DFT results

With LDA, we obtain for Zr<sub>2</sub>CS MAX phase (P6<sub>3</sub>/mmc) (compare: mixture) a volume in LDA of 14.75 Å³ per atom and a formation energy in LDA of -1.526 eV per atom. As measured, it has a volume of 15.12 Å³/atom (diffraction).
Calculations on Ti<sub>2</sub>SiN (P6<sub>3</sub>/mmc) (compare: mixture) with LDA yield a volume in LDA of 11.75 Å³ per atom and a formation energy in LDA of -1.486 eV per atom.
With LDA, we obtain for Ni3In (Pm-3m) (compare: mixture) a volume in LDA of 12.06 Å³ per atom, a formation energy in LDA of -0.080 eV per atom and a largest moment on an atom in LDA of 0.19 μB. Measurements on Ni3In (P63/mmc) find a formation enthalpy of -46.93 kJ/mol (298.15 K, experimental value quoted from Schmid).
Calculations on WAl<sub>4</sub> (Cm) (compare: mixture) with LDA yield a volume in LDA of 15.50 Å³ per atom and a formation energy in LDA of -0.158 eV per atom.